When an atomically thin sheet of CdI2-type magnesium iodide (3 layers) is calculated with PW91, the calculated band gap is 3.63 eV.
When the (010) surface of Al4P2AsSb in Cm (8.1 Å film) is calculated with HSE06@PBE, the calculated band gap is 1.77 eV.
We ran HSE on CdHg3Te4 in P-43m and found that its calculated band gap is 0.25 eV.
When the (100) surface of MnP-type NiSi in Pnma (7.8 Å film) is calculated with r²SCAN, the calculated band gap is 0.00 eV. Experiment gives bulk NiSi (Pnma) a band gap of 0 eV (a metal, no gap).
When trigonal AlBN$_2$(11$\bar{2}$0) surface in P3m1 (8.6 Å film) is calculated with HSE, the calculated band gap is 3.85 eV.
We ran GGA-PBE on the (311) surface of Li2O in Fm-3m (12.6 Å film) and found that its calculated band gap is 2.69 eV. As measured, bulk Li2O (Fm-3m) has a band gap of 8.0 eV.
We ran HSE06@PBE on 2H-WSSe and found that its calculated band gap is 1.23 eV. In the lab, WSSe (P3m1) shows an optical gap of 1.84 eV (film, 1 layer, photoluminescence band centre).
When monoclinic Bi$_2$InSbTe$_6$ in Cm is calculated with r²SCAN0+D4, the calculated band gap is 0.85 eV.
When fcc cobalt(110) surface (20.0 Å film) is calculated with GGA-PBEsol, the calculated band gap is 0.00 eV. When bulk Co (A1, Fm-3m) is measured, the band gap is 0 eV (metallic, no gap).
We ran GGA-PBEsol on a (0001) film of Y2O3 (about 10 Å thick, with Sc for the outermost Y) and found that its calculated band gap is 3.23 eV.
We ran GGA-PBEsol on monoclinic Al$_3$In$_3$SbAs$_4$P in Cm and found that its calculated band gap is 0.64 eV.
When rhombohedral Pb$_2$SeTe(11$\bar{2}$0) surface in R$\bar{3}$m (6.6 Å film) is calculated with HSE03 (remark: doubtful: the step to a band edge, which was taken from another method's bands, may not hold here), the calculated band gap is 0.00 eV. Experiment gives bulk PbSe0.5Te0.5 (alloy, Fm-3m) a band gap of 0.3 eV (300 K, optical gap).